Formula; Space group; System; Functional; Remark; Result; experimental value
Cl5 Cs2 In1; P4/mmm, #123; under uniaxial strain of -1% in the [100] direction; HSE06 hybrid DFT; -; "calculated minimum direct band gap 4.388 eV; strain energy Es 0.196 meV/atom; uniaxial stress (+ tensile, − compressive) -0.174 GPa"; -
Cs2 F6 Mo1; P-3m1, #164; -; DFT-LDA; -; calculated band gap Eg 0.00 eV; -
Mo4 Pd5 Pt3; C2, #5; -; EAM (force field); -; volume 15.6 A^3/atom; -
Br1 Rb1; R3m, #160; same cell size and shape as RbCl; SOGGA; -; effective mass of electrons 0.35 m_e; -
Cd4HgS4Te; Cm; -; GGA-PBEsol; doubtful: the gap is so narrow that the bands may be crossed or inverted; calculated minimum direct band gap 0.109 eV; -
Co1 Pd7 Si2; I4/mmm, #139; -; GGA-PBEsol; doubtful; "D(E) averaged from about 0.2 eV below to about 0.2 eV above EF 0.650 states/eV per atom; spin polarisation of the electronic states near the Fermi level -57.27 %"; -
Mo1 Nb2 O8; Cmm2, #35; under an applied pressure of 5 GPa; MS-PBEl; -; volume 13.8 A^3/atom; -
B1 C1 Cr4; I422, #97; +1.6% biaxial strain in (001), no Poisson relaxation; AM05; -; D(E) averaged from about 0.2 eV below to about 0.2 eV above EF 0.883 states/eV per atom; -
Co1 Li1 Si1 Zr1; F-43m, #216; -; HSE06 hybrid DFT; -; E_f -0.51 eV per atom; -
In1 Mo6 Si1; P4/mmm, #123; same cell size and shape as Mo6AlSi; BLYP; -; D(E) averaged from about 0.2 eV below to about 0.2 eV above EF 0.870 states/eV per atom; -
Ag1 Al6 Ni1 Rh4; C2/m, #12; -; r2SCAN meta-GGA; -; volume 13.5 A^3/atom; -
C6Cl4O2; P21/c; -; r²SCAN+D3(BJ); -; volume 16.6 A^3/atom; volume = 17.01 Å³/atom (100 K, diffraction)